Relaxed structures from a DFT study of Zr on Si's site in HfSiO4 (I41/amd)

They can include metastable forms and reference structures, such as a clean host or a free molecule. Learned potentials proposed many of the starting structures, and made any amorphous part.

A periodic cell (Hf42O168Si41Zr, charge -4), relaxed in r2SCAN:
252
Lattice="-13.1625 0 5.9708 -6.5812 -13.1625 0 3.2906 3.2906 14.927" pbc="T T T"
O -4.495 -8.19 0.317
Si -3.31 -4.938 0.745
O -6.522 -10.23 0.936
O -3.293 -6.164 1.818
O -3.359 -3.749 1.846
O -10.105 -12.754 1.925
Zr -6.483 -11.824 2.156
Si -6.595 -4.952 2.229
Hf -3.316 -1.629 2.243
O -7.792 -8.256 2.625
O -5.349 -8.251 2.661
O -1.328 -1.751 2.743
O -5.406 -1.682 2.655
O -5.385 -4.954 3.319
O -7.809 -4.941 3.313
O -12.009 -11.474 3.368
O -7.898 -11.636 3.564
Hf -9.886 -11.561 3.742
Si -6.585 -8.248 3.711
Hf -9.894 -4.962 3.725
Hf -3.3 -4.927 3.714
Si -6.607 -1.652 3.742
O -9.896 -9.458 4.144
O -9.855 -7.029 4.138
O -3.293 -6.997 4.152
O -9.914 -2.867 4.153
O -3.361 -2.896 4.188
O -3.362 -0.451 4.206
O -13.18 -9.429 4.816
O -6.614 -9.418 4.847
O -13.158 -7.006 4.822
O -6.592 -7.013 4.786
O -6.603 -2.869 4.817
O -6.594 -0.434 4.821
O 0.033 -0.436 4.864
Hf -13.175 -11.503 5.225
Si -9.881 -8.241 5.216
Hf -6.593 -4.944 5.206
Si -9.926 -1.639 5.233
Hf -6.601 -11.508 5.273
Hf -13.173 -4.877 5.255
Si -3.329 -1.672 5.25
O -17.612 -11.437 5.574
O -11.078 -4.965 5.623
O -8.654 -4.948 5.634
O -4.525 -4.949 5.642
O -2.081 -4.928 5.635
O -15.211 -11.531 5.673
O -11.123 -11.511 5.679
O -8.666 -11.499 5.777
O -15.235 -8.225 6.294
O -11.093 -8.231 6.306
O -8.672 -8.234 6.307
O -4.5 -8.226 6.307
O -4.537 -1.667 6.342
O -2.105 -1.652 6.324
O -11.117 -1.607 6.324
O -8.678 -1.644 6.288
Si -16.463 -11.499 6.715
Hf -13.17 -8.204 6.715
Hf -6.589 -8.229 6.703
Si -9.875 -4.941 6.709
Si -3.3 -4.933 6.706
Hf -6.619 -1.638 6.724
Si -9.917 -11.509 6.762
Hf -13.25 -1.176 6.83
O -13.16 -10.286 7.145
O -6.595 -6.153 7.112
O -13.162 -3.73 7.071
O -6.6 -3.716 7.12
O -6.59 -10.282 7.168
O -13.171 -6.172 7.17
O -6.58 0.431 7.151
O -0.014 0.42 7.169
O -16.455 -10.285 7.803
O -9.926 -10.292 7.846
O -9.884 -6.155 7.793
O -3.291 -6.146 7.785
O -9.857 -3.731 7.789
O -3.301 -3.719 7.79
O -3.348 0.433 7.839
O -9.944 0.456 7.818
Si -13.158 -11.504 8.217
Hf -16.464 -8.235 8.21
Hf -9.88 -8.22 8.213
Hf -3.274 -8.225 8.216
Si -13.172 -4.889 8.183
Si -6.596 -4.935 8.189
Hf -9.934 -1.646 8.193
Hf -3.31 -1.635 8.216
Si -0.007 1.648 8.225
O -14.385 -8.225 8.627
O -11.946 -8.221 8.638
O -7.805 -8.213 8.601
O -5.363 -8.223 8.615
O -7.818 -1.632 8.613
O -5.385 -1.639 8.638
O -1.232 -1.636 8.623
O -11.89 -1.831 8.698
O -14.36 -11.506 9.305
O -11.945 -11.503 9.306
O -14.387 -4.911 9.283
O -11.961 -4.915 9.29
O -7.811 -4.93 9.267
O -5.373 -4.929 9.254
O -1.229 1.64 9.296
O 1.222 1.65 9.283
O -18.397 -11.411 9.598
Hf -9.874 -11.503 9.723
Si -13.171 -8.21 9.707
Si -6.589 -8.227 9.685
Hf -9.895 -4.917 9.692
Hf -3.297 -4.927 9.675
Si -13.178 -1.588 9.661
Si -6.611 -1.626 9.699
Si -0.01 -1.635 9.694
Hf -16.441 -11.514 9.797
O -16.402 -9.429 10.146
O -9.861 -9.427 10.135
O -9.872 -6.997 10.119
O -3.283 -6.996 10.091
O -9.843 -2.873 10.135
O -3.305 -2.84 10.099
O -9.859 -0.433 10.141
O -3.299 -0.413 10.128
O -6.638 -9.457 10.735
O -6.61 -6.989 10.731
O -13.164 -9.427 10.79
O -13.173 -6.991 10.779
O -13.191 -2.825 10.791
O -6.612 -2.84 10.777
O -6.597 -0.411 10.782
O -0.003 -0.418 10.771
Hf -13.155 -11.5 11.196
Si -16.439 -8.209 11.206
Si -9.877 -8.207 11.208
Si -3.296 -8.228 11.171
Hf -13.176 -4.892 11.168
Hf -6.618 -4.913 11.161
Si -9.869 -1.654 11.205
Si -3.299 -1.635 11.194
Hf 0.01 1.67 11.206
O -2.08 -4.866 11.539
O -11.112 -4.938 11.615
O -8.698 -4.898 11.566
O -4.526 -4.884 11.555
O -4.509 1.66 11.616
O -2.081 1.659 11.624
O 2.072 1.668 11.566
O -15.208 -11.523 11.653
O -17.658 -11.54 11.773
O -4.58 -8.292 12.123
O -15.227 -8.202 12.29
O -11.096 -8.215 12.271
O -8.67 -8.208 12.294
O -11.076 -1.658 12.296
O -8.654 -1.637 12.291
O -4.522 -1.628 12.261
O -2.079 -1.63 12.262
Si -3.295 -4.875 12.621
Hf -13.137 -8.206 12.702
Hf -6.585 -8.158 12.683
Si -9.882 -4.942 12.68
Hf -13.17 -1.638 12.664
Hf -6.587 -1.632 12.694
Hf 0.002 -1.636 12.679
Si -3.296 1.655 12.701
Si -9.827 1.634 12.755
O -6.766 -6.038 12.964
O -13.152 -10.29 13.112
O -6.543 -10.298 13.101
O -13.158 -6.14 13.092
O -13.163 -3.709 13.096
O -6.591 -3.671 13.108
O -6.573 0.44 13.106
O -0.021 0.435 13.08
O -3.247 -6.086 13.65
O -3.302 -3.661 13.703
O -16.387 -10.296 13.803
O -9.892 -10.293 13.776
O -9.853 -6.158 13.762
O -9.865 -3.729 13.764
O -9.807 0.418 13.828
O -3.32 0.429 13.762
Si -6.607 -4.93 14.145
Hf -9.759 -8.242 14.222
Hf -3.41 -8.225 14.209
Si -13.157 -4.928 14.168
Hf -9.873 -1.652 14.198
Hf -3.299 -1.638 14.185
Si -0.024 1.641 14.185
Si -6.573 1.653 14.188
O -5.492 -7.637 14.303
O -7.704 -8.366 14.635
O -14.35 -8.208 14.586
O -11.91 -8.216 14.598
O -11.949 -1.644 14.596
O -7.799 -1.648 14.606
O -5.371 -1.628 14.593
O -1.233 -1.64 14.587
O -14.379 -4.928 15.233
O -11.941 -4.931 15.249
O -5.374 -4.924 15.2
O -1.286 1.628 15.216
O -7.797 -4.969 15.258
O 1.127 1.542 15.303
O -7.785 1.638 15.269
O -5.363 1.641 15.267
Si -6.273 -8.36 15.646
Hf -3.29 -4.987 15.573
O -4.736 -9.208 15.685
Si -13.133 -8.222 15.67
Hf -9.862 -4.945 15.672
Si -6.58 -1.665 15.683
Hf -9.862 1.65 15.701
Hf -3.299 1.645 15.693
O -16.418 -9.429 16.041
O -9.891 -9.449 16.115
O -9.851 -7.017 16.088
O -9.871 -2.875 16.068
O -3.294 -2.862 16.068
O -9.879 -0.446 16.113
O -3.311 -0.431 16.091
O -13.157 -9.447 16.736
O -13.161 -6.994 16.735
O -13.181 -2.859 16.733
O -6.563 -2.894 16.74
O -6.428 -7.088 16.755
O -6.588 -0.444 16.761
Hf -6.553 -5.027 17.138
Si -9.892 -8.224 17.185
Hf -13.16 -4.929 17.153
Si -9.879 -1.675 17.177
Hf -6.599 1.649 17.177
O -8.648 -4.952 17.576
O -11.076 -4.924 17.569
O -4.537 1.643 17.599
O -8.666 1.682 17.557
O -15.238 -8.227 18.194
O -11.128 -8.216 18.242
O -11.122 -1.724 18.213
O -8.64 -1.73 18.215
Hf -13.211 -8.218 18.673
Si -9.863 -4.922 18.662
Si -9.889 1.621 18.654
O -13.146 -6.123 19.04
O -13.172 -3.709 19.053
O -6.602 2.857 19.062
O -9.882 0.284 19.508
O -9.922 2.84 19.7
Si -13.157 -4.922 20.137
O -11.976 -1.657 20.553

A periodic cell (Hf42O168Si41Zr, charge -3, atomic moments summing to 0.8 μB), relaxed in r2SCAN:
252
Lattice="-13.1625 0 5.9708 -6.5812 -13.1625 0 3.2906 3.2906 14.927" pbc="T T T"
O -4.495 -8.192 0.327
Si -3.305 -4.928 0.756
O -6.531 -10.238 0.976
O -3.292 -6.156 1.826
O -10.095 -12.759 1.92
O -3.343 -3.737 1.858
Zr -6.457 -11.887 2.088
Si -6.592 -4.948 2.237
Hf -3.328 -1.617 2.256
O -7.791 -8.244 2.63
O -5.351 -8.245 2.662
O -5.4 -1.683 2.666
O -1.267 -1.61 2.717
O -7.807 -4.94 3.321
O -5.382 -4.945 3.326
O -11.994 -11.475 3.373
O -7.866 -11.665 3.516
Hf -9.865 -11.55 3.74
Si -6.583 -8.246 3.717
Hf -9.888 -4.957 3.732
Hf -3.298 -4.928 3.725
Si -6.607 -1.649 3.748
O -9.885 -9.452 4.145
O -9.859 -7.021 4.144
O -3.291 -6.996 4.158
O -9.901 -2.866 4.156
O -3.317 -2.879 4.178
O -3.355 -0.445 4.205
O -13.177 -9.423 4.827
O -6.609 -9.428 4.836
O -13.157 -6.996 4.822
O -6.589 -7.014 4.794
O -6.608 -2.865 4.825
O -6.595 -0.432 4.827
O 0.016 -0.459 4.864
Hf -13.168 -11.5 5.229
Si -9.877 -8.235 5.22
Hf -6.593 -4.944 5.217
Si -9.924 -1.645 5.24
Hf -6.595 -11.515 5.25
Hf -13.171 -4.879 5.256
Si -3.318 -1.664 5.255
O -17.635 -11.448 5.6
O -11.086 -4.95 5.635
O -8.659 -4.938 5.644
O -4.521 -4.934 5.645
O -2.081 -4.934 5.646
O -15.218 -11.526 5.669
O -11.118 -11.507 5.679
O -8.666 -11.497 5.743
O -15.234 -8.218 6.302
O -11.091 -8.226 6.309
O -8.667 -8.229 6.31
O -4.5 -8.224 6.312
O -4.531 -1.67 6.34
O -2.097 -1.653 6.332
O -11.124 -1.641 6.325
O -8.685 -1.634 6.304
Si -16.461 -11.492 6.718
Hf -13.166 -8.201 6.721
Hf -6.586 -8.234 6.707
Si -9.88 -4.932 6.719
Si -3.301 -4.931 6.717
Hf -6.614 -1.636 6.728
Hf -13.272 -1.332 6.737
Si -9.905 -11.507 6.754
O -13.162 -10.283 7.148
O -6.592 -6.151 7.119
O -13.157 -3.691 7.116
O -6.601 -3.714 7.128
O -6.592 -10.286 7.159
O -13.17 -6.144 7.155
O -6.582 0.434 7.15
O -0.015 0.42 7.165
O -16.448 -10.282 7.809
O -9.911 -10.291 7.839
O -9.884 -6.147 7.801
O -3.294 -6.146 7.793
O -9.877 -3.717 7.8
O -3.299 -3.715 7.8
O -3.332 0.435 7.832
O -9.962 0.456 7.812
Si -13.158 -11.504 8.219
Si -6.587 -11.513 8.221
Hf -16.463 -8.23 8.216
Hf -9.873 -8.219 8.216
Hf -3.275 -8.225 8.218
Si -13.17 -4.887 8.197
Si -6.595 -4.934 8.197
Hf -9.927 -1.632 8.203
Hf -3.309 -1.633 8.225
O -14.381 -8.218 8.629
O -11.945 -8.214 8.637
O -7.801 -8.212 8.607
O -5.362 -8.225 8.62
O -7.823 -1.63 8.62
O -5.387 -1.636 8.637
O -1.226 -1.641 8.634
O -11.934 -1.663 8.704
O -14.363 -11.511 9.304
O -11.942 -11.504 9.304
O -14.386 -4.918 9.291
O -11.961 -4.921 9.301
O -7.813 -4.925 9.274
O -5.374 -4.927 9.265
O -1.224 1.642 9.299
O 1.221 1.651 9.283
O -18.402 -11.462 9.57
Hf -9.871 -11.501 9.721
Si -13.167 -8.219 9.709
Si -6.586 -8.227 9.692
Hf -9.894 -4.919 9.701
Hf -3.297 -4.927 9.684
Si -13.184 -1.659 9.729
Si -6.611 -1.626 9.703
Si -0.006 -1.636 9.708
Hf -16.441 -11.503 9.8
O -16.409 -9.425 10.147
O -9.864 -9.426 10.135
O -9.87 -6.997 10.126
O -3.281 -6.999 10.098
O -9.884 -2.858 10.125
O -3.306 -2.84 10.107
O -9.843 -0.425 10.145
O -3.298 -0.412 10.13
O -6.629 -9.452 10.749
O -6.606 -6.989 10.741
O -13.162 -9.436 10.79
O -13.171 -7.005 10.787
O -13.198 -2.877 10.804
O -6.612 -2.841 10.779
O -6.597 -0.413 10.786
O -0.002 -0.419 10.78
Hf -13.154 -11.506 11.2
Si -16.439 -8.208 11.212
Si -9.878 -8.209 11.212
Si -3.291 -8.229 11.175
Hf -13.175 -4.936 11.195
Hf -6.614 -4.913 11.17
Si -9.874 -1.646 11.209
Si -3.299 -1.633 11.2
Hf 0.006 1.67 11.204
O -11.11 -4.944 11.627
O -8.698 -4.884 11.571
O -4.524 -4.891 11.57
O -2.079 -4.869 11.557
O -4.509 1.658 11.618
O -2.079 1.664 11.626
O 2.072 1.653 11.575
O -15.209 -11.516 11.652
O -17.656 -11.53 11.758
O -4.566 -8.286 12.146
O -15.225 -8.205 12.294
O -11.094 -8.216 12.278
O -8.669 -8.21 12.3
O -11.085 -1.654 12.296
O -8.659 -1.648 12.293
O -4.521 -1.629 12.269
O -2.079 -1.632 12.27
Si -3.294 -4.875 12.637
Hf -13.136 -8.22 12.71
Hf -6.59 -8.158 12.686
Si -9.879 -4.939 12.69
Hf -13.171 -1.638 12.699
Hf -6.587 -1.634 12.696
Hf -0.001 -1.633 12.689
Si -3.296 1.656 12.703
Si -9.831 1.638 12.751
O -6.766 -6.041 12.974
O -13.149 -10.296 13.117
O -6.537 -10.297 13.111
O -13.158 -6.148 13.105
O -13.16 -3.714 13.112
O -6.587 -3.672 13.112
O -6.574 0.436 13.111
O -0.039 0.435 13.082
O -3.245 -6.087 13.672
O -3.298 -3.665 13.723
O -16.39 -10.296 13.805
O -9.891 -10.293 13.781
O -9.845 -6.158 13.77
O -9.867 -3.728 13.776
O -9.812 0.418 13.822
O -3.315 0.432 13.768
Hf -9.758 -8.241 14.229
Hf -3.421 -8.194 14.174
Si -13.156 -4.934 14.182
Si -6.605 -4.929 14.151
Hf -9.871 -1.651 14.201
Hf -3.298 -1.635 14.192
Si -6.575 1.648 14.193
Si -0.039 1.637 14.185
O -5.481 -7.635 14.311
O -7.693 -8.365 14.635
O -14.349 -8.214 14.595
O -11.908 -8.222 14.607
O -11.949 -1.646 14.603
O -7.799 -1.649 14.61
O -5.37 -1.63 14.6
O -1.228 -1.634 14.597
O -14.377 -4.932 15.249
O -5.371 -4.925 15.208
O -1.284 1.636 15.234
O -7.792 -4.966 15.267
O -11.939 -4.939 15.262
O 1.117 1.509 15.299
O -7.787 1.637 15.273
O -5.365 1.639 15.274
Si -6.268 -8.361 15.647
Hf -3.29 -4.978 15.601
O -4.724 -9.236 15.674
Si -13.131 -8.225 15.68
Hf -9.859 -4.946 15.682
Si -6.58 -1.664 15.688
Hf -9.867 1.648 15.693
Hf -3.303 1.648 15.695
O -16.416 -9.434 16.053
O -9.883 -9.449 16.122
O -9.845 -7.018 16.095
O -9.87 -2.873 16.085
O -3.292 -2.86 16.078
O -9.877 -0.443 16.109
O -3.31 -0.427 16.098
O -13.158 -7 16.75
O -13.17 -2.858 16.748
O -13.156 -9.446 16.751
O -6.421 -7.092 16.758
O -6.569 -2.891 16.75
O -6.586 -0.444 16.766
Hf -6.552 -5.024 17.142
Si -9.881 -8.224 17.193
Hf -13.159 -4.932 17.164
Si -9.879 -1.665 17.181
Hf -6.598 1.646 17.181
O -8.644 -4.95 17.585
O -11.076 -4.924 17.579
O -4.534 1.646 17.601
O -8.665 1.663 17.561
O -15.241 -8.223 18.211
O -11.12 -8.216 18.25
O -11.109 -1.686 18.236
O -8.65 -1.693 18.236
Si -9.886 1.626 18.647
Hf -13.205 -8.221 18.681
Si -9.861 -4.92 18.668
O -13.151 -6.127 19.055
O -13.167 -3.706 19.066
O -6.609 2.856 19.075
O -9.879 0.348 19.605
O -9.909 2.848 19.699
Si -13.158 -4.921 20.147
O -11.966 -1.641 20.568

A periodic cell (Hf42O168Si41Zr, charge -1, atomic moments summing to 0.7 μB), relaxed in r2SCAN:
252
Lattice="-13.1625 0 5.9708 -6.5812 -13.1625 0 3.2906 3.2906 14.927" pbc="T T T"
O -4.502 -8.215 0.308
Si -3.288 -4.936 0.744
O -6.423 -12.848 0.827
O -6.748 -10.185 0.822
O -9.85 -12.733 1.849
O -3.289 -6.153 1.822
O -3.288 -3.718 1.822
Zr -6.592 -11.515 2.237
Si -6.579 -4.928 2.234
Hf -3.275 -1.633 2.24
O -5.367 -8.245 2.628
O -1.213 -1.626 2.63
O -7.8 -8.262 2.66
O -5.356 -1.639 2.656
O -11.967 -11.512 3.333
O -7.794 -4.931 3.315
O -5.362 -4.929 3.312
O -7.917 -11.345 3.657
Si -6.571 -8.237 3.725
Hf -9.868 -4.942 3.727
Hf -3.29 -4.935 3.723
Si -6.573 -1.642 3.734
Hf -9.892 -11.515 3.835
O -3.299 -7.005 4.147
O -9.852 -2.866 4.13
O -3.282 -2.864 4.148
O -9.93 -9.433 4.167
O -9.864 -7.006 4.153
O -3.3 -0.434 4.168
O -13.166 -9.448 4.816
O -13.157 -7.022 4.81
O -6.579 -7.001 4.792
O -6.577 -2.861 4.808
O -6.583 -0.428 4.817
O -6.524 -9.416 4.853
O -0.06 -0.454 4.851
Hf -13.186 -11.519 5.232
Si -9.882 -8.218 5.236
Hf -13.159 -4.959 5.227
Hf -6.582 -4.937 5.216
Si -9.863 -1.654 5.214
Si -3.294 -1.654 5.236
Hf -6.588 -11.515 5.329
O -17.653 -11.459 5.595
O -11.085 -4.94 5.636
O -8.655 -4.931 5.636
O -4.508 -4.931 5.63
O -2.072 -4.932 5.631
O -15.24 -11.515 5.657
O -11.127 -11.515 5.68
O -8.688 -11.555 5.803
O -15.236 -8.234 6.299
O -11.093 -8.212 6.322
O -8.661 -8.234 6.311
O -4.496 -8.213 6.326
O -11.078 -1.702 6.285
O -4.515 -1.652 6.31
O -2.088 -1.657 6.328
O -8.651 -1.639 6.297
Hf -13.158 -1.663 6.621
Si -16.476 -11.506 6.724
Hf -13.167 -8.236 6.724
Hf -6.578 -8.225 6.713
Si -9.871 -4.931 6.717
Si -3.29 -4.932 6.705
Hf -6.587 -1.647 6.721
Si -9.935 -11.523 6.791
O -13.171 -10.303 7.146
O -13.165 -6.171 7.133
O -6.589 -6.152 7.117
O -13.156 -3.743 7.12
O -6.59 -3.72 7.122
O -6.588 0.426 7.144
O -6.599 -10.285 7.176
O -0.002 0.416 7.176
O -16.48 -10.301 7.818
O -9.872 -6.149 7.797
O -3.285 -6.147 7.783
O -9.87 -3.717 7.799
O -3.297 -3.718 7.788
O -9.915 0.427 7.789
O -9.934 -10.295 7.852
O -3.37 0.424 7.862
Si -13.169 -11.521 8.224
Hf -16.467 -8.237 8.208
Hf -9.875 -8.222 8.225
Hf -3.287 -8.222 8.212
Si -13.162 -4.947 8.205
Si -6.589 -4.937 8.198
Hf -9.886 -1.631 8.208
Hf -3.297 -1.642 8.222
Si -0.007 1.647 8.234
O -14.386 -8.231 8.627
O -11.95 -8.226 8.634
O -7.803 -8.218 8.626
O -5.365 -8.219 8.625
O -5.373 -1.65 8.627
O -11.944 -1.612 8.629
O -7.805 -1.648 8.619
O -1.218 -1.649 8.625
O -14.375 -11.523 9.305
O -11.955 -11.514 9.311
O -14.379 -4.944 9.283
O -11.946 -4.947 9.286
O -7.801 -4.937 9.282
O -5.369 -4.939 9.266
O -1.227 1.641 9.307
O 1.223 1.651 9.287
O -18.423 -11.682 9.622
Si -13.17 -8.228 9.707
Si -6.583 -8.224 9.701
Hf -9.873 -4.931 9.699
Hf -3.288 -4.921 9.667
Si -13.172 -1.634 9.696
Si -6.592 -1.645 9.701
Si 0.003 -1.645 9.697
Hf -3.301 1.651 9.734
Hf -16.448 -11.519 9.8
O -16.449 -9.436 10.137
O -9.867 -9.435 10.139
O -9.872 -7.004 10.121
O -3.287 -6.997 10.094
O -9.88 -2.867 10.121
O -3.294 -2.844 10.098
O -9.821 -0.439 10.133
O -3.289 -0.42 10.136
O -13.165 -9.442 10.79
O -6.587 -9.443 10.777
O -13.168 -7.01 10.782
O -6.588 -7.006 10.778
O -13.164 -2.87 10.762
O -6.594 -2.862 10.776
O -6.584 -0.432 10.786
O -0.002 -0.431 10.778
Si -16.453 -8.216 11.204
Si -9.87 -8.214 11.207
Si -3.294 -8.217 11.167
Hf -13.16 -4.934 11.186
Hf -6.581 -4.935 11.181
Si -9.866 -1.653 11.203
Si -3.289 -1.642 11.197
Hf -6.572 1.644 11.198
Hf 0 1.642 11.189
O -2.063 -4.858 11.54
O -15.206 -11.519 11.643
O -11.088 -4.938 11.605
O -8.656 -4.939 11.605
O -4.508 -4.872 11.551
O -2.073 1.648 11.62
O -4.504 1.652 11.622
O -17.648 -11.48 11.77
O -4.523 -8.21 12.227
O -15.231 -8.217 12.278
O -11.088 -8.216 12.281
O -8.654 -8.214 12.287
O -8.654 -1.66 12.288
O -11.086 -1.638 12.278
O -4.507 -1.643 12.273
O -2.071 -1.645 12.272
Si -3.28 -4.876 12.612
Hf -13.159 -8.225 12.691
Hf -6.582 -8.231 12.691
Si -9.871 -4.939 12.684
Hf -13.169 -1.645 12.683
Hf -6.581 -1.649 12.688
Hf 0.003 -1.647 12.681
Si -3.285 1.653 12.699
Si -9.816 1.653 12.752
O -13.143 -10.299 13.108
O -6.588 -10.313 13.079
O -13.149 -6.152 13.092
O -6.571 -6.15 13.094
O -13.152 -3.718 13.087
O -6.592 -3.72 13.084
O -6.564 0.426 13.106
O -0.004 0.422 13.096
O -3.253 -6.123 13.601
O -3.288 -3.685 13.727
O -16.373 -10.293 13.818
O -9.867 -10.292 13.774
O -9.871 -6.154 13.766
O -9.871 -3.724 13.764
O -9.809 0.423 13.811
O -3.285 0.435 13.771
Hf -3.294 -8.225 14.074
Hf -9.868 -8.222 14.191
Si -13.151 -4.934 14.167
Si -6.587 -4.93 14.171
Hf -9.867 -1.655 14.188
Hf -3.287 -1.63 14.183
Si -6.56 1.644 14.182
Si -0.003 1.643 14.17
O -5.391 -8.283 14.552
O -14.373 -8.22 14.591
O -11.942 -8.226 14.596
O -7.806 -8.229 14.615
O -11.942 -1.652 14.593
O -7.79 -1.663 14.596
O -5.361 -1.649 14.591
O -1.212 -1.64 14.591
O -14.372 -4.932 15.232
O -5.374 -4.881 15.241
O 1.215 1.633 15.238
O -11.939 -4.933 15.252
O -7.801 -4.946 15.253
O -7.77 1.641 15.264
O -5.345 1.644 15.262
O -1.214 1.655 15.256
Hf -3.293 -4.919 15.571
Si -13.16 -8.227 15.673
Si -6.569 -8.237 15.681
Hf -9.864 -4.943 15.672
Si -6.574 -1.657 15.674
Hf -9.856 1.631 15.674
Hf -3.278 1.655 15.682
O -16.457 -9.447 16.086
O -9.877 -9.44 16.097
O -9.881 -7.011 16.093
O -9.867 -2.88 16.084
O -3.293 -2.84 16.073
O -9.866 -0.456 16.084
O -3.286 -0.412 16.091
O -13.158 -9.446 16.748
O -13.16 -7.006 16.744
O -6.545 -7.009 16.747
O -13.152 -2.861 16.746
O -6.569 -0.437 16.747
O -6.577 -2.869 16.758
Hf -13.154 -4.932 17.148
Si -9.881 -8.224 17.177
Hf -6.566 -4.952 17.168
Si -9.868 -1.666 17.166
Hf -6.57 1.641 17.157
O -11.093 1.563 17.528
O -8.647 1.579 17.536
O -11.081 -4.938 17.575
O -8.65 -4.942 17.576
O -4.499 1.651 17.582
O -15.227 -8.223 18.197
O -11.105 -8.227 18.25
O -11.085 -1.667 18.243
O -8.65 -1.667 18.243
Si -9.876 1.583 18.597
Hf -13.171 -8.22 18.66
Si -9.865 -4.947 18.657
O -13.151 -6.139 19.046
O -13.153 -3.714 19.062
O -6.591 2.858 19.066
O -9.906 2.835 19.576
O -9.867 0.39 19.705
Si -13.154 -4.934 20.138
O -11.944 -1.651 20.561
